Calculated properties

We ran PBEsol on Y$_{5}$In$_{3}$O$_{12}$ (P1) and found that its static dielectric constant is 19.5.
We ran LDA on a (110) slab of niobium arsenide (NbAs) (I4$_{1}$md) (d$_{slab}$ = 7.3 Å) and found that its WF is 4.31 eV.
When Sn substituting for Ga in Ti2Ga (P63/mmc) (1 in 12) is calculated with LDA, the electronic DOS in a window of about ±0.4 eV centered on the Fermi energy is 1.087 states/eV per atom.
When Na$_{3}$Y$_{3}$Se$_{5}$S (Cm) is calculated with SevenNet-0 (machine-learned potential), the G$_{VRH}$ is 20.14 GPa, the Young's modulus (Voigt–Reuss–Hill average) is 51.14 GPa, the highest phonon frequency at q = 0 for the cell used in the calculation is 223.2 cm⁻¹, the ΔH$_{mix}$ relative to NaYS$_{2}$ (R$\bar{3}$m) and NaYSe$_{2}$ (R$\bar{3}$m) is 2.007 meV/atom, the polycrystalline Poisson's ratio ν (Hill average) is 0.270 and the longitudinal sound velocity v$_{l}$ (polycrystalline) is 3.937 km s⁻¹.
We ran revTPSS on the InAlPSb(11$\bar{2}$0) surface (R3m) (d$_{slab}$ = 8.5 Å) and found that its ionization potential is 5.12 eV.
We ran HSE06 on neutral Mn$_{\mathrm{i}}$ in CsMnSb (P4/nmm) (simulation box of 24 atoms) and found that its calculated largest energy gap near the Fermi level is 0.280 eV, its calculated HOMO-LUMO gap is 0.221 eV, its total magnetization of the cell is 3 Bohr magnetons and its highest spin moment of any atom is 4.342 Bohr magnetons.
We ran SCAN on hafnium titanate (HfTiO$_{4}$) (P2/c) (remark: doubtful: it includes the strain energy of another functional's geometry) and found that its ΔE$_{f}$ is -3.62 eV/atom. In the lab, HfTiO4 (orthorhombic alpha-PbO2 type, disordered, Pbcn) shows a formation enthalpy of -2034 kJ/mol (powder, 298 K, oxide-melt solution calorimetry with tabulated oxide enthalpies).
When a (11$\bar{2}$0) surface slab of titanium monoxide (TiO) (~8 Å thick, outermost Ti replaced by Co) is calculated with PBEsol, the WF is 4.38 eV.
We ran RPBE on the Mg$_{2}$Cd$_{2}$Se$_{3}$Te(11$\bar{2}$0) surface (P3m1) (d$_{slab}$ = 11.0 Å) and found that its E$_{vac}$ − E$_{CBM}$ is 3.72 eV.
We ran rSCAN on 3R-CaSi2 (R-3m) and found that its electronic DOS in a window of about ±0.4 eV centered on the Fermi energy is 0.252 states/eV per atom.
When vanadium substituting for W in ditungsten boride (W$_{2}$B) (I4/mcm) (1/16 substitution) is calculated with LDA (remark: doubtful: it includes the strain energy of another functional's geometry), the energy of substitution is -0.71 eV.
When Ce$_{2}$Al$_{2}$GeSi (Imm2) is calculated with PBE, the ΔE$_{f}$ is -0.59 eV/atom.
We ran PBE+D3(BJ) on the CsKSnCl$_{6}$(110) surface (F$\bar{4}$3m) (d$_{slab}$ = 3.7 Å) and found that its ionization potential is 7.07 eV.
We ran r2SCAN+rVV10 on the TiNi$_{2}$AuZn$_{2}$(110) surface (P4mm) (d$_{slab}$ = 8.4 Å) (remark: doubtful) and found that its WF is 4.66 eV.
When Na$_{3}$TaNb$_{2}$O$_{9}$ (P$\bar{3}$m1) is calculated with MACE-MPA-0 (machine-learned potential), the ΔE$_{f}$ is -2.64 eV/atom.
When ZrTiSi$_{2}$ (Pmn2$_{1}$) is calculated with PET-MAD-S 1.6 (machine-learned potential), the lowest Γ-point phonon frequency excluding acoustic modes (imaginary reported as negative) is 153.4 cm⁻¹.
We ran PBE on ZrPtSi (Pnma) and found that its V/N is 16.6 A^3/atom. In the lab, ZrPtSi (Pnma) shows a volume of 16.17 Å³/atom (295 K, diffraction).
We ran LDA on Cs2SiCl3F3 (Fmm2) and found that its m$_{h}$* (harmonic average over directions) is 1.136 m₀.
When Li9Bi2Sb (Immm) is calculated with BLYP (remark: doubtful), the one-third of the trace of the high-frequency dielectric tensor is 11.09 and the directionally averaged long-wavelength refractive index is 3.330.
When the CdCu$_{2}$(110) surface (I4/mmm) (d$_{slab}$ = 8.7 Å) is calculated with PBE, the average nearest-neighbor distance ⟨d$_{NN}$⟩ is 2.564 Å, the slab thickness d between the centres of the outermost atoms is 6.891 Å and the shortest nearest-neighbor distance is 2.466 Å.
When Zr$_{\mathrm{Nb}}$ in Nb$_{2}$CP MAX phase (1/16 substitution) is calculated with PBEsol, the electronic DOS in a window of about ±0.4 eV centered on the Fermi energy is 0.322 states/eV per atom.
When GeSi$_{4}$C$_{5}$ (R3m) is calculated with GFN1-xTB (tight binding), the calculated largest energy gap near the Fermi level is 2.380 eV and the calculated HOMO-LUMO gap is 2.380 eV.
When CoPdNi (P3m1) is calculated with PBEsol, the electronic DOS in a window of about ±0.2 eV centered on the Fermi energy is 1.197 states/eV per atom, the average v$_{F}$ is 3.066 10⁵ m/s, the spin polarization near E$_{F}$ is -71.36 %, the G$_{VRH}$ is 95.62 GPa, the Young's modulus (Voigt–Reuss–Hill average) is 250.1 GPa and the single-crystal elastic constant C11 is 372.3 GPa.
When the (100) surface of RhCuAl4 (I422) (6.0 Å film) is calculated with PET-MAD-S 1.6 (machine-learned potential), the surface energy σ is 1.73 J/m².